First-principles data

rhombohedral aluminum zirconium carbide Al4Zr3C6 (R-3m) | GGA-PBEsol | V/N 12.0 Å3/atom [measured: Al4Zr3C6 (R3m): volume = 11.97 Å³/atom (diffraction)]
orthorhombic Co-Cu-Al compound Co3Cu3Al2 (Amm2), +1.5% biaxial strain parallel to (001), zero out-of-plane strain | EAM (force field) | strain energy per atom 3.591 meV atom⁻¹ | average in-plane normal stress (+ tensile, − compressive) 2.968 GPa
tetragonal Nb-Co-Al compound Nb2Co3Al3 (P4mm), +2.25% [110] uniaxial strain | GGA-PBEsol | density of states within about 0.2 eV of the Fermi energy 0.708 states/eV per atom | strain energy per atom 5.174 meV atom⁻¹ | longitudinal stress in uniaxial tension (+) or compression (−) 5.596 GPa
trigonal titanium niobium carbide Ti3Nb3C4 (P3m1) | r²SCAN | ΔE_f -0.68 eV/atom
NiZnC4N4 (P42/mcm), at 9 GPa | HSE | V/N 14.1 Å3/atom
orthorhombic Ta-Au compound Ta3Au (Cmmm), P = 8 GPa | HSE12s | density of states within about 0.2 eV of the Fermi energy 0.618 states/eV per atom | ⟨v_F⟩ 4.771 10⁵ m/s | isotropic shear modulus μ (Hill approximation) 64.34 GPa | aggregate Young's modulus Y (VRH) 176.9 GPa | ν_H 0.375 | isotropic aggregate V_P 4.231 km s⁻¹
Al2GaN2As (I4mm) | GGA-PBEsol | density of states within about 0.2 eV of the Fermi energy 0.189 states/eV per atom
elpasolite AlLiK2H6 | HSE | strong optical absorption onset E_onset at 10 μm⁻¹ 6.167 eV | optical reflectance for 589 nm light 8.332 % | refractive index at 589 nm 1.812 | extinction coefficient κ (λ = 589 nm) 0.000 | refractive index at 193 nm 3.180 | extinction coefficient κ (λ = 193 nm) 0.558
HfRhP (Pnma) | r²SCAN | ΔE_f -1.32 eV/atom
rhombohedral Sc-Co-Ni-Zn compound Sc4Co2NiZn (R-3m) | HSE | theoretical E_g 0.00 eV
Nb3Mo13 (Amm2), at 20 GPa | GGA-PBEsol | theoretical E_g 0.00 eV
tetragonal lead zinc sulfide PbZn4S5 (I4/mmm) | r²SCAN | V/N 18.6 Å3/atom
cubic Cu-Ir-In compound Cu3IrIn8 (Pm-3m) | r²SCAN | lattice parameter along the a axis 6.315 Å | ρ_calc 8.582 g/cm³ | ⟨d_NN⟩ 2.734 Å
WNi5Al4 (P4/mmm) | r²SCAN | ΔE_f -0.51 eV/atom
monoclinic titanium indium telluride Ti2InTe4 (P2/m), in the Zr2InTe4 lattice | r²SCAN | theoretical E_g 0.00 eV
orthorhombic Au2NiCo3Mn2N (Fmm2), -2.25% (001) biaxial strain | HSEsol | theoretical E_g 0.00 eV
tetragonal Al2CoIr2VTi2 (P-4m2), P-4m2 ordering, 100% unlike pairs | BEEF-vdW | density of states within about 0.4 eV of the Fermi energy 0.451 states/eV per atom | degree of spin polarisation around E_F -19.97 % | maximum atom-resolved spin moment 1.977 μB
tetragonal Ta-Mn-Pd compound Ta2MnPd9 (I4/mmm), +1.2% [100] uniaxial strain | HSE (remark: not the ground state) | theoretical E_g 0.00 eV
In2CaF4 (I4/mmm) | LDA | V/N 15.6 Å3/atom
trigonal ordered In0.75Ga0.25S (P3m1), in the In3GaSe4 lattice | r2SCAN+D3(BJ) | ⟨d_NN⟩ 2.523 Å | average of the 3 shortest interatomic distances from the S site 2.523 Å
trigonal Ge3S2Te4 (P3m1) | r2SCAN+D3(BJ) | density of states within about 0.2 eV of the Fermi energy 0.606 states/eV per atom
cubic potassium barium arsenide KBaAs (F-43m) | LDA | ΔE_f -0.81 eV/atom
tetragonal Sc-Zr-Ti-Pb compound ScZr4TiPb4 (P4/m) | HSE | single-crystal elastic constant C33 148.8 GPa | single-crystal elastic constant C44 69.51 GPa | ν_H 0.277 | isotropic aggregate V_P 4.316 km s⁻¹ | shear sound speed (polycrystalline) 2.399 km s⁻¹ | Debye characteristic temperature from elastic data 278.6 K
rhombohedral zinc rhodium fluoride ZnRhF6 (R-3) | GGA-PBEsol | V/N 12.3 Å3/atom
4H-Ge (P63/mmc), +4.5% shear strain between [11-20] and [1-100] | MVS (remark: doubtful: the k-mesh, or the interpolation on it, may be too coarse) | optical reflectance for 589 nm light 38.14 % | refractive index at 589 nm 4.219 [measured: unstrained Ge (diamond, Fd-3m): refractive index = 4 (298 K)]
Ga2B2P3Sb (R3m), +4.5% biaxial strain in the (0001) plane, other dimensions held | LAK | theoretical E_g 0.61 eV
orthorhombic ZnCu2SiS2Se2 (Fmm2), P = 12 GPa | GGA-PBEsol | electron band mass 0.19 m₀
orthorhombic Sr-In-Bi compound Sr2InBi5 (Cmmm) | GGA-PBEsol | density of states within about 0.2 eV of the Fermi energy 0.644 states/eV per atom
tetragonal niobium cobalt silicide Nb5CoSi2 (P-4m2) | optB86b-vdW | density of states within about 0.2 eV of the Fermi energy 0.721 states/eV per atom
ZrNbC (P-3m1), at 2.5 GPa | r²SCAN | V/N 15.4 Å3/atom
monoclinic hafnium molybdenum tin selenide HfMoSn2Se8 (C2/m) | r2SCAN+rVV10 | theoretical E_g 0.00 eV
trigonal Ti4V2C3N3 (P3m1) | GGA-PBEsol (remark: doubtful: two programs disagree under PBEsol) | magnetic moment per atom 0.14 μ_B/atom